DFT results

DFT-r2SCAN run on AlB4NP4 (R3m), at 5 GPa finished: electronic DOS in a window of about ±0.2 eV centered on the Fermi energy = 0.162 states/eV per atom
LDA (VWN) run on B19 TiAu, +1.5% strain applied along the [010] axis finished: electronic DOS in a window of about ±0.2 eV centered on the Fermi energy = 1.205 states/eV per atom, mean Fermi velocity ⟨vF⟩ = 2.522 10⁵ m/s, spin polarization near the Fermi level = 4.58 %, highest spin magnetic moment among all atomic sites = 0.418 μ_B; vs measured: TiAu (Pmma): ordered moment 0.15 μB (for Ti, at 2 K, by neutron diffraction, on a polycrystal)
DFT-PBEsol run on Sr2Pd3ZnGe4 (P-4m2), +1% uniaxial strain along [001] finished: electronic DOS in a window of about ±0.2 eV centered on the Fermi energy = 0.457 states/eV per atom, strain energy = 0.457 meV per atom, applied uniaxial stress (σ > 0 for tension) = 0.636 GPa
DFT (LDA) run on Hf2SnS5Te (P3m1) finished: electronic DOS in a window of about ±0.2 eV centered on the Fermi energy = 0.142 states/eV per atom